Calculated properties

Crystal; Space group; System; Method; Remark; Result; measured
monoclinic Li₂YScS₄; P2/m, monoclinic; -; r2SCAN; doubtful; CBM effective mass 0.57 m₀; -
monoclinic InSb₃Se₃Te₃; Pm, monoclinic; -; PBE0; -; calculated E_g 1.08 eV; -
rhombohedral InGa₄P₂Sb₃; R3m, rhombohedral; -; r2SCAN; -; "lattice parameter along the a axis 4.213 angstrom; c lattice constant 51.61 angstrom; density ρ 5.155 g/cm³; mean nearest-neighbor separation 2.498 angstrom; shortest In nearest-neighbour distance 2.574 angstrom; longest In–X distance (X = first-shell neighbor) 2.835 angstrom"; -
Au2TlBiCl6; R-3; -; PBEsol; -; ΔH_f -0.57 eV/atom; -
trigonal SrMgPd₂Zn₂; P3̄m1, trigonal; -; r2SCAN; -; "density ρ 6.257 g/cm³; mean nearest-neighbor separation 2.737 angstrom; lattice parameter along the a axis 4.405 angstrom; c lattice constant 7.194 angstrom; mean bond length between the Pd site and its 7 nearest neighbours 2.686 angstrom"; -
orthorhombic Al₂SiO₅; Cmcm, orthorhombic; -; r2SCAN; -; atomic volume 9.2 Å3/atom; Al2SiO5 (P-1): volume 9.17 Å³/atom (298 K, diffraction)
tetragonal Si₅GeSn₄; I4̄m2, tetragonal; at a pressure of 4 GPa; HSE06; -; calculated smallest direct gap 0.757 eV; -
cubic IrPdCuAl; F4̄3m, cubic; -1% strain applied along the [110] axis; MACE-MPA-0 (machine-learned potential); -; atomic volume 13.6 Å3/atom; -
Zr2V3Ir; R-3m; -; PBEsol; without LO-TO splitting; maximum zone-center phonon frequency (no LO-TO splitting) 348 cm-1; -
SrSnCl6; Fm-3m; -; DD-RSH-CAM; -; calculated E_g 5.98 eV; -
tetragonal Sc₂PS; P4/mmm, tetragonal; -; r2SCAN; -; atomic volume 18.3 Å3/atom; -
monoclinic HfSiC₂; Cm, monoclinic; lattice parameters set to TiSiC₂ values; AM05; doubtful: a control may not isolate what it is meant to, or may not be quite as described; calculated smallest direct gap 0.724 eV; -
hexagonal Ag₂InGaO₄; P6̄m2, hexagonal; -; PBEsol+D3(BJ); doubtful: it includes the strain energy of another functional's geometry; ΔH_f -1.15 eV/atom; -
tetragonal YTi₂N₃; I4/mmm, tetragonal; at a pressure of 1.5 GPa; LDA; -; density of electronic states g(E) within roughly 0.2 eV on either side of the Fermi level 0.390 states/eV per atom; -
W2N; P63/mmc; +0.8% biaxial strain in the (0001) plane; BLYP; -; "density of electronic states g(E) within roughly 0.2 eV on either side of the Fermi level 0.733 states/eV per atom; elastic strain energy 3.068 meV atom⁻¹; average in-plane normal stress (+ tensile, − compressive) 4.723 GPa"; -
rhombohedral VGaO₂; R3̄m, rhombohedral; -; PBEsol; -; ΔH_f -1.80 eV/atom; -